DFT results

GaAlPAs in P3m1, (11-20) slab, 9.8 Å film
functional: r2SCAN meta-GGA
ionization potential: 5.55 eV

InAlPAs in R3m, (11-20) slab, 8.1 Å film
functional: DFT (PBE)
ionization potential: 5.20 eV

BaSrZn2O2S2 in Amm2, (010) surface, 5.8 Å film
functional: DFT (PBEsol)
ionization potential: 4.81 eV

BP, (110) slab, about 11 Å thick, with N for the outermost P
functional: DFT-LDA
ionization potential: 5.24 eV

GaAlAs2 in P3m1, (11-20) surface, 16.0 Å film
functional: r²SCAN+D4
ionization potential: 5.36 eV

Sb2Se2Te in R-3m, sheet, 2 layers
functional: PBEsol+D3(BJ)
ionization potential: 5.28 eV

nantokite (CuCl), (1 1 0) slab, 9.4 Å film
functional: DFT (PBE)
ionization potential: 5.23 eV

HfSnO4 in Cmmm, (1 0 0) slab, 10.2 Å film
functional: PW91
ionization potential: 7.28 eV

AlN, (11-20) slab, about 8 Å thick
functional: DFT (PBE)
ionization potential: 5.64 eV

SnSi3 in P-3m1, (10-10) slab, 10.5 Å film, hydrogen-capped
functional: revTPSS
ionization potential: 4.31 eV

ZnGeAs2, (110) slab, about 8 Å thick, with P for the outermost As
functional: DFT-LDA
ionization potential: 5.23 eV

Ta2O5 in C2/m, (0 0 1) slab, 3.4 Å film
functional: DFT (PBEsol)
ionization potential: 4.96 eV

GeSiO4 in Pc, (0 1 0) slab, 14.1 Å film
functional: DFT (PBEsol)
ionization potential: 7.96 eV

HfTiO4 in Pmc21, (1 1 0) slab, 7.1 Å film
functional: DFT (PBE)
ionization potential: 7.51 eV

AlAs, (10-10) slab, about 14 Å thick, with Sb for the outermost As
functional: PBEsol+D3
ionization potential: 4.50 eV

GaS in R-3m, sheet, 2 layers
functional: revPBE+D3(BJ)
ionization potential: 5.85 eV
expt.: GaS (P63/mmc): ionisation energy = 6.5 eV

KBiS2 in R-3m, (11-20) surface, 6.1 Å film
functional: r²SCAN+rVV10
ionization potential: 4.34 eV

rock-salt SrTe in Fm-3m, (001) surface, 13.4 Å film
functional: r2SCAN meta-GGA
ionization potential: 4.75 eV

BN in P-6m2, 2D form, 1 layer
functional: HSE06@PBE
ionization potential: 6.64 eV

InGaS3 in R3c, (11-20) slab, 9.5 Å film
functional: DFT (PBEsol)
ionization potential: 6.46 eV

GeAsSe, 2D form
functional: vdW-DF-cx
ionization potential: 5.75 eV

BiSbTe3 in R3m, sheet, 2 layers
functional: HSE06@PBE
remark: doubtful
ionization potential: 4.92 eV

rock-salt LiCl in Fm-3m, (1 1 0) slab, 14.3 Å film
functional: DFT (PBEsol)
ionization potential: 6.69 eV

Cd2SeTe in P3m1, (11-20) slab, 6.7 Å film
functional: r2SCAN meta-GGA
ionization potential: 5.85 eV

MoSeTe, 2D form
functional: PW91
remark: doubtful
ionization potential: 5.57 eV

SrCaF4 in R-3m, (11-20) slab, 7.9 Å film
functional: PW91
ionization potential: 6.72 eV

2H-GaP, (11-20) slab, 5.7 Å film
functional: HSE06@PBE
ionization potential: 6.10 eV
expt.: GaP (F-43m): ionisation energy = 5.86 eV

orthorhombic SnS in Pnma, (0 1 0) slab, 4.0 Å film
functional: HSE06@PBE
ionization potential: 5.50 eV
expt.: SnS (Pnma): ionisation energy = 4.71 eV (single crystal, 300 K, XPS)

chalcopyrite CuInSe2 in I-42d, (1 1 0) slab, 8.3 Å film
functional: DFT (PBE)
ionization potential: 5.00 eV
expt.: CuInSe2 (I-42d): ionisation energy = 5.65 eV (single crystal, (011) face, photoelectron spectroscopy)

tetradymite-type Sb2SeTe2 in R-3m, sheet, 1 layer
functional: DFT-LDA
ionization potential: 5.16 eV

Hf2ZrSe6 in P-31m, 2D form, 1 layer
functional: DFT-LDA
ionization potential: 5.69 eV

Zn4S3Se in P3m1, (11-20) slab, 3.8 Å film
functional: DFT (PBEsol)
ionization potential: 6.21 eV